Calculated properties

formula; space group; case; theory; remark; maximum zone-center phonon frequency (no LO-TO splitting) [1/cm]; measured
BN; F-43m; +1.2% uniaxial strain along [110]; GGA-PBEsol; without LO-TO splitting; 1053; unstrained BN (zinc blende (cubic), F-43m): highest zone-centre phonon = 1056 cm⁻¹ (Raman scattering)